First-principles data

Hf2TaC2 (R-3m) (with the lattice vectors of Hf2ZrC2) was studied in r2SCAN meta-GGA, where its calculated energy band gap equals 0.00 eV. ZnBiI (Cmcm) (uniaxial strain ε = -1.6% along [001]) was studied in DFT-LDA, where its calculated energy band gap equals 0.00 eV. Within r2SCAN meta-GGA, Zr2RuIn (P4/mmm) (at 4 GPa) is found to have a calculated energy band gap of 0.00 eV. NbNi3 (Pm-3m) was studied in GW (G₀W₀@PBE), where its calculated energy band gap equals 0.00 eV. Ti3Pt (Pm-3n) (-2% biaxial strain in the (111) plane) was studied in DFT-LDA, where its calculated energy band gap equals 0.00 eV. Measurements on unstrained Ti3Pt (Pm-3n) find a band gap of 0 eV (a metal, no gap). SbSeCl (R3m) was studied in DD-PBE0, where its calculated energy band gap equals 1.41 eV. Within SOGGA, ordered Mg0.2Zn0.8S0.8Se0.2 (R3m) is found to have a calculated energy band gap of 1.63 eV. YLuV2O8 (I-4) was studied in HSEsol, where its calculated energy band gap equals 4.22 eV. MgZnO2 (R3m) (+3.6% biaxial strain in the (10-10) plane) was studied in GGA-PBEsol, where its calculated energy band gap equals 1.40 eV. In experiments on Mg0.5Zn0.5O (alloy), the band gap is 4.5 eV (film, metastable solid solution). Within HSE06 hybrid DFT, ZnNbPt2 (P4/mmm) (with the lattice vectors of MgNbPt2) is found to have a calculated energy band gap of 0.00 eV. Within RS-DDH, antimonselite (antimony(III) selenide) is found to have a calculated energy band gap of 1.25 eV. In experiments on it, the band gap is 1.2 eV (300 K). chalcopyrite magnesium silicon diphosphide (uniaxial strain ε = -2.25% along [001]) was studied in mTASK, where its calculated energy band gap equals 2.33 eV. Measurements on unstrained MgSiP2 (chalcopyrite, I-42d) find a band gap of 2.34 eV (UV-vis-NIR transmittance). Within HSE06 hybrid DFT, ordered Ga0.8Al0.2P0.8Sb0.2 (Imm2) is found to have a calculated energy band gap of 1.37 eV. Ti2VSn (P4/mmm) was studied in HSE06 hybrid DFT, where its calculated energy band gap equals 0.00 eV. Within GGA-PBEsol, Ga2AlPSb2 (P3m1) (uniaxial strain ε = -1.5% along [1-100]) is found to have a calculated energy band gap of 0.00 eV. Within r2SCANh+SOC, Al7PAs5Sb (R3m) is found to have a calculated energy band gap of 0.96 eV. Within HSE12s, wolframite-type NiMoO4 (P2/c) (remark: not the ground state) is found to have a calculated energy band gap of 3.82 eV. When NiMoO4 (P2/c) is measured, the band gap is 1.7 eV (polycrystal, 295 K, optical reflectance edge). PNO2Cl6 (C2/m) was studied in HSE06+D3(BJ), where its calculated energy band gap equals 2.27 eV. Within r2SCAN+D3(BJ), Cs2K2OAt2 (I4/mmm) (with the lattice vectors of Cs2Rb2OAt2) is found to have a calculated energy band gap of 1.46 eV. LiYS2 (I41/amd) was studied in HSE06 hybrid DFT, where its calculated energy band gap equals 2.95 eV. Within HSE03, MgScTiCSn (Pmmm) (+1.5% uniaxial strain along [010]) is found to have a calculated energy band gap of 0.00 eV. Within HSE06 hybrid DFT, BeZnGe2As4 (I-4) (+6.75% shear deformation between [100] and [001]) is found to have a calculated energy band gap of 0.85 eV. Sn3Ge3SeS3Te2 (Cm) was studied in DFT-LDA (remark: doubtful: the gap is so narrow that the bands may be crossed or inverted), where its calculated energy band gap equals 0.11 eV. Within HSE06 hybrid DFT, KNaSnF6 (P312) is found to have a calculated energy band gap of 7.94 eV.